Simulation summary

r²SCAN+rVV10 run on MnKO4 (space group No. 62), spin-restricted finished: volume = 15.0 Å³/atom; vs experiment: MnKO4 (Pnma): volume 16.20 Å³/atom (diffraction)
DFT (r2SCAN) run on LiB6N4 (space group No. 164) finished: volume = 10.1 Å³/atom
DFT (r2SCAN) run on Mg2Ni3Si (space group P4132) finished: density = 5.39 g/cm³, energy above competing phases = 21 meV/atom, cohesive energy = 4.10 eV/atom, states at Fermi level = 0.52 per eV per atom
DFT (r2SCAN) run on WCaO4 (space group No. 60) finished: shear modulus = 35 GPa, Young's modulus = 91 GPa; vs experiment: WCaO4 (I41/a): shear modulus 37 GPa, Young's modulus 96 GPa